First-principles data

Task: estimate the optB88-vdW//rev-vdW-DF2 result for B2 RhAl (space group Pm-3m).
Answer: formation energy -1.1 eV/atom
In the lab, it shows a formation enthalpy of -212.7 kJ/mol (powder, direct synthesis calorimetry).

Q: What does ωB97M-V//ωB97X-D3(BJ) give for gaseous Co(MeCp)H (name: hydrido(methylcyclopentadienyl)cobalt)?
A: The Co 3d share of the extra electron's orbital in the relaxed anion is 92 %, the C 2p share of the extra electron's orbital in the relaxed anion is 6 % and the root-mean-square radius of the extra electron's orbital in the relaxed anion is 1.0 Å.

Task: estimate the LAK on r2SCAN geometries result for a Zn atom (neighbours O at 1.87, 1.99 and 2.04 Å; nearest metal In at 2.66 Å; 3.06 Å from the defect) at an O vacancy holding one H (charge 0; as H on metal; the missing O was bonded to 3 Zn; nearest metals Zn at 1.6 Å, Zn at 1.7 Å, Zn at 2.8 Å, Zn at 3.1 Å and In at 3.2 Å) in a-In-Zn-O (cation ratio In:Zn = 1:2) (remark: not checked against measurements; a learned potential made the glass; the isotropic part lacks core polarization; this form is never the stable one in HSE06).
Answer: isotropic ⁶⁷Zn hyperfine coupling 323 MHz, principal ⁶⁷Zn hyperfine value (smallest in size) 309 MHz, principal ⁶⁷Zn hyperfine value (middle in size) 311 MHz and principal ⁶⁷Zn hyperfine value (largest in size) 348 MHz

Task: estimate the rev-vdW-DF2//r2SCAN+rVV10 result for the reaction O-[C3H9Si]* + Ru(EtCp)(dmpd) → O-Ru(EtCp)* + [C3H9Si]dmpd (Ru(EtCp)(dmpd) = (2,4-dimethylpentadienyl)(ethylcyclopentadienyl)ruthenium) at a full inhibitor layer of (dimethylamino)trimethylsilane (bound by SiMe3(NMe2) + H* → SiC3H9* + C2H7N; 0.7 per nm²) on methylated amorphous SiO<sub>2</sub> with 2.8 Si-CH<sub>3</sub>/nm² and 1.4 OH/nm² (model of SiOCH) (1.45 nm² of surface per supercell) (remark: not checked against measurements; one patch of a glass that a learned potential made; the slab may have a lower form).
Answer: transition-state energy (relative to the separated reactants) 2.62 eV, activation barrier (from the adsorbed state) 3.24 eV, reaction energy (from the separated reactants to the adsorbed products) 1.29 eV and reaction energy (from the separated reactants to the separated products) 2.80 eV

Q: What does harmonic transition-state theory on optB88-vdW//rev-vdW-DF2 give for the step in which adsorbed WHOCl<sub>3</sub> and adsorbed H react to give adsorbed WOCl<sub>3</sub> and adsorbed H<sub>2</sub> on W(110) (remark: the same calculation in rev-vdW-DF2 missed its lab check on barriers; the barrier may be far too high, as the path may not begin at the reactant's lowest pose; only an estimate, as no saddle converged)?
A: The log10 of the forward rate constant in s⁻¹ (200 °C, per site at unit coverages) is 4.6, the log10 of the forward rate constant in s⁻¹ (300 °C, per site at unit coverages) is 6.2, the log10 of the forward rate constant in s⁻¹ (400 °C, per site at unit coverages) is 7.3 and the log10 of the backward rate constant in s⁻¹ (300 °C, per site at unit coverages) is 7.7.

Task: estimate the LAK on r2SCAN geometries result for a Ga atom (bonded to 4 O and 1 H; to 5 O without the defect; 2.09 Å from the defect) at an O vacancy holding one H (charge +1; as H on metal; the missing O was bonded to 3 Ga; nearest metals Ga at 1.8 Å, Ga at 2.2 Å, Ga at 2.3 Å, Ga at 2.8 Å and Ga at 3.4 Å) in a-In-Ga-O (cation ratio In:Ga = 1:5) (remark: such values missed their lab check; a learned potential made the glass).
Answer: quadrupole coupling C_Q of ⁷¹Ga -22.6 MHz

Task: estimate the DD-RSH-CAM result for a gadolinium-for-aluminum substitution (Gd<sub>Al</sub>) in sapphire (aluminium oxide).
Answer: lowest stable charge -2 e

Q: What does PBE0-D3(BJ) give for gaseous AlCl2(dmae) (dmae: 2-dimethylaminoethoxo)?
A: The Al-Cl distance (centre to ligand) is 2.112 Å, the Al-O distance (centre to ligand) is 1.726 Å, the Al-N distance (centre to ligand) is 2.017 Å, the intrinsic atomic orbital charge on the central Al is 1.10 e and the Bader charge on the central Al is 2.47 e.

Task: estimate the RPBE result for Ni(ads) on the CsCl-type NiAl(210) surface (Al termination) (bulk-truncated surface, most stable termination) (remark: not checked against measurements).
Answer: effective formation energy (against the bulk, stoichiometric crystal at 300 °C) 0.29 eV

Q: What does r2SCAN on HSE06 geometries give for a pair made of the oxygen self-interstitial and the oxygen self-interstitial (O<sub>i</sub>–O<sub>i</sub>) in monoclinic hafnium dioxide (space group P2<sub>1</sub>/c) (charge -1, spin 1/2, about C1 symmetry, nucleus: O with 2 O at 2.01 to 2.27 Å and 3 Hf at 2.09 to 2.36 Å, part of the defect and with the most spin) (remark: this charge is never the stable one; in a test radical the isotropic part was over 25% off the all-electron value)?
A: The isotropic ¹⁷O hyperfine coupling a is -86.6 MHz and the axial ¹⁷O hyperfine coupling b (A∥ = a + 2b) is -90.0 MHz.

Task: estimate the HSE06 on r2SCAN geometries result for gallium(III) nitride (space group P6<sub>3</sub>mc) (wurtzite, uniaxial strain perpendicular to the (11-20) plane, in-plane lattice parameters fixed) (remark: not checked against measurements).
Answer: ideal strength in uniaxial strain (estimated at r2SCAN's peak strain) 42.1 GPa

Q: What does PBEsol ΔSCF on r2SCAN+rVV10 geometries give for an N atom (in C3H9AlN; bonded to 3 C and Al) of reacted AlH3(NMe3) (split into C3H11AlN (on O and Ru) and H (on Ru)) on Ru(0001) surface with a 1/4 ML p(2×2) oxygen adlayer in hcp hollow sites (0.99 nm⁻² coverage) (remark: its lab check passed, but had no case like this; other products may be lower; the hole is probably overscreened in this small cell)?
A: The core-level N 1s binding energy (from the Fermi level, calibrated to one measured line) is 401.73 eV.